Simulation summary

α-LiBO2 by hybrid DFT (HSE06) → calculated VBM–CBM gap 7.5 eV [experiment: optical gap = 7.56 eV (vacuum-UV transmission cutoff)]
Zn2SeTe [P3m1], +1% biaxial strain in the (0001) plane by HSE06@PBE → calculated lowest direct band-gap energy E_dir 1.370 eV [experiment: unstrained ZnSe0.5Te0.5 (alloy, F-43m): band gap = 2.12 eV]
Ti3Al [P6_3/mmc, No. 194], biaxially strained by -0.75% in the (0001) plane by DFT (r2SCAN) → average volume per atom 16 A^3/atom [experiment: unstrained Ti3Al (P63/mmc): volume = 16.72 Å³/atom (300 K, diffraction)]
HfTaMoC3 [C2, No. 5] by DFT (r2SCAN) → DOS within ~0.4 eV of EF 0.375 states/eV per atom
ordered Ti0.5Hf0.5WSi2 [Pmm2, No. 25] by DFT (LDA) → DOS within ~0.2 eV of EF 0.400 states/eV per atom
AlGaO3 [R-3, No. 148], biaxially strained by -1.5% in the (0001) plane by PET-OMat-S (machine-learned potential) → energy relative to the unstrained structure 6.335 meV per atom, average in-plane stress (tensile positive) -7.308 GPa
InBi [F-43m] by DFT (r2SCAN) → formation energy from the elements -0.1 eV per atom
ordered Mg2Sn0.5Si0.5O4 [F-43m, No. 216] by optB88-vdW → formation energy from the elements -2.8 eV per atom
ZnS [P3m1, No. 156] by DFT (LDA) → calculated lowest direct band-gap energy E_dir 1.760 eV [experiment: ZnS (sphalerite, F-43m): band gap = 3.6 eV]
ordered Ba0.75Sr0.25Si2 [R32, No. 155] by DFT (PBEsol) → formation energy from the elements -0.4 eV per atom
AgCuNiSn [F-43m, No. 216] by DFT (PBEsol) → formation energy from the elements 0.0 eV per atom
RhCoAs [Pnma, No. 62], uniaxial strain ε = +3.6% along [010] by MACE-MPA-0 (machine-learned potential) → energy relative to the unstrained structure 9.448 meV per atom, σ (uniaxial, tension positive) 6.388 GPa
TiTaC [P3m1, No. 156] by DFT (PBEsol) → density ρ 10.14 g cm⁻³, mean distance to the closest neighbouring atom 2.136 Å, lattice parameter a 3.054 Å, c-axis lattice parameter 4.882 Å, mean distance d_avg of the 3 nearest atoms from the Ta site 2.167 Å
FeHg2F6 [P-3m1, No. 164] by PBE+U → formation energy from the elements -2.0 eV per atom
hcp Cu [P63/mmc], at 6 GPa by GFN1-xTB (tight binding) → wavenumber of the lowest-lying optical phonon at the Brillouin zone centre (negative if imaginary) 78.69 cm-1
CuAl2 [I4/mmm, No. 139] by DFT (PBEsol) → K0 104 GPa [experiment: CuAl2 (I4/mcm): bulk modulus = 113.4 GPa (4.2 K, ultrasonic pulse-echo)]